According to r²SCAN, ordered Ge$_{0.75}$Sn$_{0.25}$ (P2$_1$/m) (biaxial ε$_∥$ = -0.8%, (001) plane) has a volume of 25.5 Å³ per atom.
According to LDA, AgAu (P$\bar{6}$m2) has a volume of 16.5 Å³ per atom.
At the GGA-PBE level, S$_5$SbTa (I4mm) shows a volume of 37.6 Å³ per atom.
At the GGA-PBE level, Be$_3$CdO$_4$ (I$\bar{4}$2m) shows a volume of 9.0 Å³ per atom.
At the PBE+SOC level, SiZr (F$\bar{4}$3m) (external pressure of 12 GPa) shows a volume of 24.1 Å³ per atom. Experimentally, SiZr (Cmcm) at ambient pressure has a volume of 17.49 Å³/atom (diffraction).
At the GGA-PBEsol level, GeC3Si6 (Cm) (+1% biaxial strain in the (001) plane) shows a volume of 14.3 Å³ per atom.
According to LDA, Br$_6$CdHf (R3) has a volume of 28.0 Å³ per atom.
According to GGA-PBE, O$_5$V$_2$ (I4/mmm) has a volume of 15.6 Å³ per atom. Experimentally, O5V2 (Pmmn) has a volume of 12.91 Å³/atom (diffraction).